DFT results

We ran PBEsol on Ni<sub>2</sub>FeSe<sub>4</sub> in C2/m (120-degree spiral spin configuration) and found that its average volume per atom is 16 Å3/atom.
When Ga<sub>5</sub>PtRu<sub>4</sub> in P4/mmm is calculated with PET-MAD-S 1.6 (machine-learned potential), the average volume per atom is 14 Å3/atom.
When L12 ScPd3 in Pm-3m is calculated with HSE12s, the average volume per atom is 16 Å3/atom. Experimentally, it has a volume of 15.50 Å³/atom (diffraction).
When Pb2FeBiO6 in Fm-3m is calculated with PET-OMat-S (machine-learned potential), the average volume per atom is 14 Å3/atom.
When NbTa<sub>3</sub>K<sub>4</sub>O<sub>12</sub> in Im-3m is calculated with r2SCAN, the average volume per atom is 13 Å3/atom.
We ran rVV10 on C20H28Br2O4 in P21/c and found that its average volume per atom is 9 Å3/atom. As measured, it has a volume of 9.72 Å³/atom (100 K, diffraction).
We ran PBEsol on AlScY<sub>2</sub>N<sub>4</sub> in C2/m (uniaxial strain ε = +2% along [010]) and found that its average volume per atom is 12 Å3/atom.
We ran PBEsol on Ge<sub>3</sub>Si in C2/m (uniaxial strain ε = +1% along [100]) and found that its average volume per atom is 22 Å3/atom.
We ran r²SCAN+rVV10 on 2H-cesium nickel fluoride (FM) and found that its average volume per atom is 17 Å3/atom. Measurements on CsNiF3 (P63/mmc) find a volume of 17.60 Å³/atom (diffraction).
We ran HSEsol on Al<sub>3</sub>In<sub>4</sub>AgBa<sub>2</sub> in P-4m2 and found that its average volume per atom is 26 Å3/atom.
We ran PBEsol on WAlO4 in C2/m (+1% biaxial strain in the (100) plane) and found that its average volume per atom is 10 Å3/atom. Measurements on unstrained WAlO4 (C2/m) find a volume of 9.78 Å³/atom (diffraction).
We ran SOGGA on GaIn<sub>4</sub>AsSb<sub>4</sub> in Imm2 ((001)-plane biaxial strain: -0.8%) and found that its average volume per atom is 32 Å3/atom.